Computed values

Q: What does DFT-r2SCAN give for NbMoO$_2$ in No. 6?
A: The density is 7.19 g/cm³ and the energy above competing phases is 147 meV/atom.

Q: What does DFT-r2SCAN give for Mn$_2$Co$_3$Ga in No. 65?
A: The net moment is 0.00 μB per atom.

Task: estimate the DFT-r2SCAN result for CoNi2 in Pnma.
Answer: energy of formation 0.00 eV per atom

Q: What does DFT-r2SCAN give for In4C3 in I-43d?
A: The calculated band gap is 0.21 eV.

Q: What does r²SCAN+rVV10 give for Pd$_2$S in No. 51?
A: The net moment is 0.00 μB per atom.

Task: estimate the r²SCAN+rVV10 result for Y$_4$As$_2$Se$_3$ in No. 5.
Answer: net moment 0.00 μB per atom

Q: What does DFT-r2SCAN give for Ta$_5$B$_4$ in No. 191 (spin-restricted)?
A: The energy of formation is -0.76 eV per atom.

Task: estimate the DFT-r2SCAN result for Co$_2$C in No. 58.
Answer: volume 9.0 Å³ per atom
Experimentally, Co2C (Pnnm) has a volume of 9.38 Å³/atom (diffraction).

Q: What does DFT-r2SCAN give for Cr$_3$Ru$_4$Zn in No. 229?
A: The shear modulus is 81 GPa and the Young's modulus is 216 GPa.

Q: What does r²SCAN+rVV10 give for TiPt3Sb5 in P21?
A: The density is 10.31 g/cm³, the energy above competing phases is 136 meV/atom, the cohesive energy is 4.65 eV/atom and the states at Fermi level is 0.05 per eV per atom.

Task: estimate the DFT-r2SCAN result for the (01$\bar{1}$1) facet of MnIr$_2$ in No. 164.
Answer: surface energy 2.20 J/m²

Q: What does r²SCAN+rVV10 give for CaBiO(PO$_4$) in No. 14?
A: The shear modulus is 35 GPa and the Young's modulus is 92 GPa.

Q: What does DFT-r2SCAN give for MnAlSi2 in Pnma?
A: The largest atomic moment is 1.25 μB, the magnetisation is 0.00 T, the size of the spin polarisation at Fermi level is 0.00 % and the lead of parallel spins over the best other order is -11 meV per magnetic atom.

Q: What does r²SCAN+rVV10 give for ScSbS3 in R-3?
A: The density is 3.75 g/cm³ and the cohesive energy is 4.42 eV/atom.

Q: What does r²SCANh give for RbTlGe$_2$Te$_3$ in No. 198?
A: The energy of formation is -0.35 eV per atom.

Q: What does DFT-r2SCAN give for Li$_4$CaTeI$_4$ in No. 156?
A: The energy of formation is -1.48 eV per atom.

Q: What does r²SCAN+rVV10 give for Ag$_2$RhSiSe$_5$ in No. 62?
A: The net moment is 0.00 μB per atom.

Q: What does DFT-r2SCAN give for FeCoCu$_2$Be$_3$ in No. 107?
A: The volume is 9.5 Å³ per atom.

Q: What does r²SCAN+rVV10 give for ZnAl$_2$SnO$_5$ in No. 4?
A: The calculated least direct gap is 3.57 eV.

Task: estimate the r²SCAN+rVV10 result for La$_2$Sn$_2$O$_5$ in No. 62.
Answer: net moment 0.00 μB per atom

Task: estimate the DFT-r2SCAN result for CuAgC in No. 147.
Answer: volume 12.9 Å³ per atom

Q: What does DFT-r2SCAN give for VRh$_2$ in No. 71?
A: The shear modulus is 86 GPa and the Young's modulus is 232 GPa.

Q: What does r²SCAN+rVV10 give for RbKAgBi in Ama2?
A: The volume is 36.7 Å³ per atom.

Q: What does r²SCAN+rVV10 give for Y2ZrGeSe6 in C2/m?
A: The density is 5.13 g/cm³, the energy above competing phases is 75 meV/atom and the cohesive energy is 5.03 eV/atom.